Formula & Space group & Case & Method & Remark & Work function [eV] & measured \\
\hline
1T-TiSSe & - & nanosheet, 4 layers & r²SCAN & - & 5.62 & - \\
γ′-Cu₃Al & - & (0 0 1) slab, 4.6 Å film & GGA-PBE & - & 4.70 & - \\
Bi2Se & P-3m1 & (10-10) surface, 7.2 Å film & GGA-PBEsol & - & 3.95 & - \\
molybdenum disulfide (MoS₂) & - & substitutional iodine impurity at the sulfur site in a sheet, 7.14% I & HSE03 & doubtful & 4.70 & - \\
CuAl₂S₄ & - & nanosheet & PBE+D3 & doubtful & 6.69 & - \\
WC-type NbN & P-6m2 & (11-20) surface, 4.4 Å film & GGA-PBEsol & - & 3.89 & NbN (phase not stated): work function = 3.92 eV \\
HfZrN2 & P4/mmm & (110) surface, 9.1 Å film & GGA-PBEsol & - & 2.23 & - \\
TiNbMo₂ & Imm2 & (0 1 0) slab, 6.6 Å film & GGA-PBEsol & - & 4.61 & - \\
C54 titanium disilicide & Fddd & (0 0 1) slab, 12.7 Å film & r²SCAN & - & 3.65 & TiSi2 (Fddd): work function = 3.95 eV \\
rock-salt hafnium carbide & - & (0 0 1) slab, 20.9 Å film & GGA-PBEsol & - & 4.17 & HfC (Fm-3m): work function = 4.63 eV \\
NbSSe & P6₃mc & nanosheet, 2 layers & PBE+D3(BJ) & doubtful & 5.62 & - \\
V₂CN & P4/mmm & (1 1 0) slab, 8.3 Å film & r²SCAN & - & 3.97 & - \\